Compound, Symmetry, Case, Theory, Volume [Å³ per atom], lab value
GeSi2O6, C2, -2% uniaxial strain along [001], PBE, 13.5, -
orthorhombic Zr2GeSiTe8, #47, -, MACE-MPA-0 (machine-learned potential), 31.4, -
cubic ordered Cd0.25Hg0.75Se, #215, "biaxial ε_∥ = -0.5%, (001) plane", LDA, 27.9, -
rhombohedral PbSiCSn, #160, -, rVV10, 20.9, -
NaCl-type potassium hydride, -, -, PBEsol, 21.7, volume = 23.15 Å³/atom (diffraction)
LaLuSc2O6, P4/mmm, -, SevenNet-0 (machine-learned potential), 13.2, -
trigonal Ga3AsSb2, #156, uniaxial strain ∥ [1-100]: +3.6%, PET-MAD-S 1.6 (machine-learned potential), 27.4, -
hexagonal Hf3Ti2Ga3, #193, "biaxial ε_∥ = -0.8%, (0001) plane", PBEsol, 17.5, -